Simulation summary

Task: estimate the LDA+U result for tetragonal NpOI in P4/nmm.
Answer: maximum site-projected spin moment 3.375 μB

Q: What does revPBE0 give for trigonal RbFeO$_{6}$I in P312?
A: The maximum site-projected spin moment is 1.957 μB.

Experimentally, NiCO3 (R-3c) has an ordered moment of 1.9 μB (for Ni, at 4.5 K, by neutron diffraction, on a powder).
Q: What does r2SCAN give for rhombohedral NiCO$_{3}$ in R-3c (+1% uniaxial strain along [1-100]) (remark: not the ground state)?
A: The maximum site-projected spin moment is 1.706 μB, the energy relative to the unstrained structure is 0.618 meV atom⁻¹ and the uniaxial stress (tension positive) is 2.426 GPa.

Task: estimate the r2SCAN+rVV10 result for trigonal V$_{2}$Re$_{2}$S$_{3}$Te$_{5}$ in P3m1 (on the lattice of Mo2Re2S3Te5) (remark: doubtful).
Answer: maximum site-projected spin moment 1.103 μB

Task: estimate the HSE06 result for monoclinic manganese mercury fluoride MnHgF$_{2}$ in C2/m (+1% biaxial strain in the (001) plane).
Answer: maximum site-projected spin moment 4.647 μB

In the lab, KMnF3 (Pnma) shows an ordered moment of 4.8 μB (for Mn, give or take 0.2, at 10 K, by neutron diffraction, on a powder).
Task: estimate the r2SCAN result for tetragonal perovskite KMnF$_{3}$ in I4/mcm (+3% uniaxial strain along [001]) (remark: not the ground state).
Answer: maximum site-projected spin moment 4.243 μB

Q: What does MS1 give for rhombohedral gadolinium sodium sulfide GdNaS$_{2}$ in R-3m?
A: The maximum site-projected spin moment is 6.837 μB.

Task: estimate the rev-vdW-DF2 result for monoclinic barium vanadium iodide BaVI$_{4}$ in P2/m (spins up-up-down).
Answer: maximum site-projected spin moment 2.618 μB and total energy difference ΔE relative to the FM-initialised state -0.910 meV per V atom